PET-OMAD-S (machine-learned potential) run on zinc blende CdSe, under 4 GPa (remark: without LO-TO splitting) finished: maximum zone-center phonon frequency (no LO-TO splitting) = 188 cm-1 [lab value: CdSe (zincblende, F-43m) at ambient pressure: zone-centre TO phonon = 169 cm⁻¹ (300 K)]
DFT (PBE) run on monoclinic ordered Ge0.25Si0.75 (P2/m, No. 10) (remark: without LO-TO splitting) finished: maximum zone-center phonon frequency (no LO-TO splitting) = 487 cm-1 [lab value: Ge0.25Si0.75 (diamond-type random alloy, Fd-3m): highest zone-centre phonon = 502 cm⁻¹ (film, 300 K, Raman scattering)]
SevenNet-0 (machine-learned potential) run on orthorhombic GaAlAsSb (Pmm2, No. 25), lattice parameters set to GaAlPSb values (remark: without LO-TO splitting) finished: maximum zone-center phonon frequency (no LO-TO splitting) = 324 cm-1
SCAN run on WTe2, 2D sheet (remark: without LO-TO splitting) finished: maximum zone-center phonon frequency (no LO-TO splitting) = 257 cm-1
rigid-ion Morse (force field) run on Ba2SnTiO6 (P4/mmm), +1.5% biaxial strain in the (001) plane (remark: without LO-TO splitting) finished: maximum zone-center phonon frequency (no LO-TO splitting) = 707 cm-1
PET-OMAD-S+D3(BJ) (machine-learned potential) run on gamma-GaSe (R3m, No. 160) (remark: without LO-TO splitting) finished: maximum zone-center phonon frequency (no LO-TO splitting) = 307 cm-1 [lab value: highest zone-centre phonon = 307.4 cm⁻¹ (γ, single crystal, 298 K, A1 mode, Raman scattering)]
DFT (PBEsol) run on trigonal MgGeN2 (P3m1, No. 156) (remark: without LO-TO splitting) finished: maximum zone-center phonon frequency (no LO-TO splitting) = 816 cm-1
SevenNet-l3i5 (machine-learned potential) run on rhombohedral ordered In0.5Al0.5O (R-3m, No. 166) (remark: without LO-TO splitting) finished: maximum zone-center phonon frequency (no LO-TO splitting) = 568 cm-1
PBE+U run on La2PbZrO6 (R-3) (remark: without LO-TO splitting) finished: maximum zone-center phonon frequency (no LO-TO splitting) = 618 cm-1
DFT-LDA run on trigonal CaGaGeH (P3m1, No. 156) (remark: without LO-TO splitting) finished: maximum zone-center phonon frequency (no LO-TO splitting) = 1240 cm-1
SevenNet-l3i5 (machine-learned potential) run on tetragonal Ba3Zr2Te7 (I4/mmm, No. 139) (remark: without LO-TO splitting) finished: maximum zone-center phonon frequency (no LO-TO splitting) = 186 cm-1
GFN1-xTB (tight binding) run on Ga3PAs2 (P3m1) (remark: without LO-TO splitting) finished: maximum zone-center phonon frequency (no LO-TO splitting) = 312 cm-1
PET-OMat-S (machine-learned potential) run on HfTiN2 (P4/mmm) (remark: without LO-TO splitting) finished: maximum zone-center phonon frequency (no LO-TO splitting) = 533 cm-1
DFT (PBEsol) run on orthorhombic perovskite RbNbO3 (remark: without LO-TO splitting) finished: maximum zone-center phonon frequency (no LO-TO splitting) = 594 cm-1
DFT (PBEsol) run on trigonal Cd2PI (P3m1, No. 156), uniaxial strain ∥ [11-20]: +3% (remark: without LO-TO splitting) finished: maximum zone-center phonon frequency (no LO-TO splitting) = 301 cm-1
PET-OMAD-S (machine-learned potential) run on GeBi2SeTe3 (Imm2) (remark: without LO-TO splitting) finished: maximum zone-center phonon frequency (no LO-TO splitting) = 202 cm-1